orthorhombic TiGeSb (Pnma), compare: structure by PBEsol -> band gap calculated with the PBEsol functional 0.00 eV
CuGaSe2 doped with zinc (10^16 atoms/cm³) and silver (10^20.4 atoms/cm³), grown in 10^−2 bar of hydrogen at 950 °C (anion share 1, copper share 1) and subsequently heat-treated at 400 °C by our DFT code (r2SCAN) -> acceptor level measured from the valence-band edge 0.0408 eV
BaBe4Si3 (P4/mmm), (101) surface, another cut by r2SCAN -> specific surface energy 0.91 J/m²
hexagonal ordered Cs0.5Li1.5Pt3 (P-62m), (0001) face, another cut by PBE -> specific surface energy 0.51 J/m²
tetragonal BaIrIn (P4/nmm) by PBE -> crystal density 8.21 g/cm³, decomposition energy ΔE_d (compound minus competing phases) 33 meV atom⁻¹, atomisation energy per atom 4.11 eV per atom, density of states at the Fermi energy 0.15 per eV per atom
tetragonal PrMg2 (P4/nmm) by r2SCAN (remark: 4f moments left out; the magnetic order is undecided) -> highest magnetic moment on any atom 0.11 μ_B, μ_0M_s 0.02 T, absolute spin polarisation at the Fermi level 4 %, FM stabilisation energy against the most favourable competing order 4 meV per magnetic atom; vs experiment: PrMg2 (Fd-3m): ordered moment 2 μB (for Pr, neutron powder diffraction)
triclinic Cu8Sn2S9 (P1), element: Cu, temperature: 600, vacancies: 0 by PET-MAD, by classical dynamics -> log10 of the Cu tracer diffusivity (or its upper bound) at 600 K in the defect-free crystal from universal MLIP molecular dynamics -5.80 cm²/s, Arrhenius activation energy of Cu diffusivity in the defect-free lattice from MD with a universal interatomic potential 0.19 eV
MgO: MgO with 2 B and 1 N added, and 1 Mg and 1 O removed, in charge state +1, structure a2d6cc by our DFT code (PBEsol) -> energy referenced to the starting point -5.48 eV
cubic K2SiCl6 (Fm-3m) by r2SCAN+rVV10, averaged at 300 K -> mean hole effective mass m_h* 1.82 mₑ
monoclinic Na3H(OH)2 (C2/m) by HSE06 -> calculated E_g 5.28 eV
cubic BaSi2 (barium disilicide) (P4_332), (100) face by PBE -> electron work function 3.18 eV
M'-YTaO4 (P2/c) by DD-r2SCANH with spin-orbit coupling -> difference between the lowest direct and fundamental band gaps (E_dir − E_g) in DD-r2SCANH 0.42 eV
orthorhombic Sc4HgSi4 (Pmmn), (001) face, another cut by r2SCAN -> specific surface energy 0.64 J/m²
rhombohedral Sr2AuO2I (R-3m) by DD-r2SCANH with spin-orbit coupling -> difference between the lowest direct and fundamental band gaps (E_dir − E_g) in DD-r2SCANH 0.47 eV
rhombohedral PdGe2Te4 (R-3m), (0001) face by r2SCAN -> electron work function 4.79 eV
BN (F-43m) by DD-RSH-CAM -> calculated E_g 6.60 eV; vs experiment: band gap 6.0 eV (cubic)
crystal of SnO with lithium doping of 10^15.8 per cm³, thermally annealed at 275 °C following 400 °C growth at anion share 1 under hydrogen at 10^−2.5 bar by VASP (PBEsol) (remark: hydrogen from H2 or its compound with the anion, whichever gives it the lower chemical potential) -> base-10 logarithm of the hole concentration per cm³ 19.35, acceptor level measured from the valence-band edge 0.0606 eV, base-10 logarithm of the equilibrium solubility in cm⁻³ 18.94, dopant chemical potential relative to saturation -0.441 eV
tetragonal Zn2ThGe4O12 (P4/nbm) by HSE06 -> calculated E_g 4.49 eV
TbAl3 (R-3m) by r2SCAN -> formation energy from the elements -0.47 eV per atom
orthorhombic KNb2S4 (Pmm2) by r2SCAN -> total magnetic moment per atom 0.00 μB/atom
Pd/Pd(100) (T = 370 K, F = 0.3 ML/s) by PBE hop and exchange barriers with kinetic Monte Carlo -> proportion of atoms entering the seed by place exchange 0.0 %
crystal of GaAs with zinc doping of 10^19.3 per cm³, thermally annealed at 400 °C following 600 °C growth at anion share 0.8 under hydrogen at 10^−1 bar by HSE (33% exact exchange) defect energies in mass action (remark: in holes, at the solubility limit) -> log10 of the doping limit in cm⁻³ 19.44
Li3YSb2 (P-3m1) by r2SCAN+rVV10 -> calculated E_g 0.00 eV
Au/Pd(100) (ε = +2%, T = 300 K, F = 0.01 ML/s) by VASP (PBE) -> diffusion barrier on the terrace 0.644 eV, step-descent barrier 0.518 eV, log₁₀ of the island number density in cm⁻² 12.88, exposed seed area fraction after 1 ML of deposition 3.80 %, proportion of atoms entering the seed by place exchange 0.1 %